Task: estimate the HSE06 result for the (001) surface of BaAg4As2 (P42/mnm) (8.6 Å film).
Answer: calculated band gap 0.0 eV

Task: estimate the HSEsol result for the (100) surface of Fe2Co2Ni (I4mm) (7.4 Å film).
Answer: calculated band gap 0.0 eV

Q: What does HSE06 give for a (10-10) film of AlCu5 (~8 Å slab cut parallel to {11-20} of the hexagonal parent structure, with Co occupying the outermost Cu sites)?
A: The calculated band gap is 0.0 eV.

Task: estimate the r2SCAN result for the (0 1 0) facet of orthorhombic Ca3BaGe2 (Pmc21) (thickness t = 9.0 Å).
Answer: calculated band gap 0.4 eV

Task: estimate the optB88-vdW result for orthorhombic Cu4Ag5 (Fmmm).
Answer: calculated band gap 0.0 eV

Task: estimate the r²SCAN+D3(BJ)-ATM result for Y2PdGa (Fm-3m).
Answer: calculated band gap 0.0 eV

Task: estimate the HISS+SOC result for the (010) surface of CuGe2As3 (Imm2) (11.8 Å film).
Answer: calculated band gap 0.0 eV

Task: estimate the HSE06 result for orthorhombic PtMn5C2 (Immm).
Answer: calculated band gap 0.0 eV

Q: What does PBEsol give for orthorhombic NiFeMo6Nb8 (Fmmm)?
A: The calculated band gap is 0.0 eV.

Q: What does HSE12s give for the (1 0 0) facet of orthorhombic cuprous oxide (Cmcm) (thickness t = 3.7 Å)?
A: The calculated band gap is 2.5 eV.
Experimentally, bulk Cu2O (phase not stated) has a band gap of 2.17 eV (yellow series, forbidden transition).

Task: estimate the HSE06 result for the (1 0 0) facet of monoclinic In2Tl3I5 (C2/m) (thickness t = 14.0 Å) (remark: doubtful: the cells may differ in a second way, such as a distortion that only some of them made, so their differences needn't come from the stated change).
Answer: calculated band gap 2.7 eV

Task: estimate the HISS result for the (11-20) facet of rhombohedral CoAuO2 (R-3m) (thickness t = 12.9 Å).
Answer: calculated band gap 1.1 eV

Task: estimate the HISS result for the (11-20) surface of Ga2Al2BAs5 (R3m) (5.8 Å film).
Answer: calculated band gap 0.7 eV

Q: What does HISS give for the (1 0 0) facet of monoclinic AlVO3 (P21/m) (thickness t = 9.8 Å) (remark: not the ground state)?
A: The calculated band gap is 3.7 eV.

Q: What does HSE06 give for monoclinic K4CuAgSbBi (Cm)?
A: The calculated band gap is 1.5 eV.

Q: What does r²SCAN+rVV10 give for the (100) surface of CoCu2Al4 (C2/m) (12.5 Å film)?
A: The calculated band gap is 0.0 eV.

Task: estimate the GAM result for the (11-20) facet of rhombohedral SnIn2Au2Pd3 (R3m) (thickness t = 8.8 Å).
Answer: calculated band gap 0.0 eV

Task: estimate the HISS result for a (001) film of In2PdLa (roughly 11 Å in thickness, outermost In sites occupied by Sn).
Answer: calculated band gap 0.0 eV

Q: What does B3LYP give for GaAl4P2As3 (Imm2)?
A: The calculated band gap is 2.7 eV.

Q: What does HSE06 give for the (0 1 0) facet of monoclinic Al3GaInAs5 (Cm) (thickness t = 6.1 Å)?
A: The calculated band gap is 1.0 eV.

Q: What does r2SCAN give for the (001) surface of CaCu2In (Pmma) (7.2 Å film)?
A: The calculated band gap is 0.0 eV.

Q: What does HISS give for the (0 1 0) facet of monoclinic Bi3TeSe3 (P21/m) (thickness t = 8.1 Å)?
A: The calculated band gap is 1.0 eV.

Task: estimate the GAM result for rhombohedral GaZnAg2Ca4 (R-3m).
Answer: calculated band gap 0.0 eV

Q: What does HSE06 give for the (1 1 0) facet of tetragonal Ni2PdFe2Mn (P4mm) (thickness t = 3.7 Å)?
A: The calculated band gap is 0.0 eV.

Task: estimate the PBEsol result for the (0 1 0) facet of orthorhombic Mo2BaF8 (Immm) (thickness t = 12.5 Å) (remark: not the ground state).
Answer: calculated band gap 0.9 eV

Q: What does HSE06+D3(BJ) give for a sheet of low-temperature chromium triiodide (N = 2 layers)?
A: The calculated band gap is 1.8 eV.
In the lab, CrI3 (R-3) shows an optical gap of 1.5 eV (film, 1 layer, differential reflectance).

Task: estimate the r2SCAN result for orthorhombic TiSnS2Te2 (Imm2).
Answer: calculated band gap 0.0 eV

Task: estimate the HSE06+D3 result for monoclinic ZrHfSSe3 (Cm).
Answer: calculated band gap 1.2 eV

Q: What does PBEsol+DMFT give for the (1 1 0) facet of tetragonal Pd4MnTi3 (P4/mmm) (thickness t = 4.4 Å)?
A: The calculated band gap is 0.0 eV.

Q: What does HSE06 give for the (1 1 1) facet of L12 ZnCu3 (thickness t = 8.4 Å)?
A: The calculated band gap is 0.0 eV.

Q: What does HISS give for the (0 0 1) facet of tetragonal HgTl2SiTe4 (I-42m) (thickness t = 17.5 Å)?
A: The calculated band gap is 0.0 eV.

Task: estimate the r²SCAN+D4 result for Mg2Ga2Al3 (C2/m).
Answer: calculated band gap 0.0 eV